At the vdW-DF2 level, SrBa2NSb (P4/mmm) shows an atomic volume of 34 Å^3/atom.
According to r2SCAN meta-GGA, K2RhF6 (P-3m1) has an atomic volume of 14 Å^3/atom.
According to HSE06 hybrid DFT, GaAl7Sb8 (Pmm2) has an atomic volume of 29 Å^3/atom.
According to DFT (PBEsol), B5P2AsSb2 (R3m) has an atomic volume of 14 Å^3/atom.
According to DFT (PBEsol), K3ZnH5 (I4/mcm) has an atomic volume of 17 Å^3/atom. As measured, it has a volume of 17.83 Å³/atom (diffraction).
According to r2SCAN+SOC, Sr2Au3Ga (Pmm2) has an atomic volume of 25 Å^3/atom.
At the rev-vdW-DF2 level, WMo3Se8 (Cm) shows an atomic volume of 21 Å^3/atom.
According to r2SCAN meta-GGA, Fe3Pd3PtNi2 (Cm) has an atomic volume of 13 Å^3/atom.
According to DFT (PBEsol), TiNb2Mo (F-43m) has an atomic volume of 16 Å^3/atom.
According to DFT (PBEsol), TiGaAl (I41/amd) has an atomic volume of 15 Å^3/atom.
According to HSE06 hybrid DFT, Ga4Al2PSb4As (P1) has an atomic volume of 26 Å^3/atom.
At the r2SCAN meta-GGA level, Rh4Zn3Sb (I4/mmm) shows an atomic volume of 14 Å^3/atom.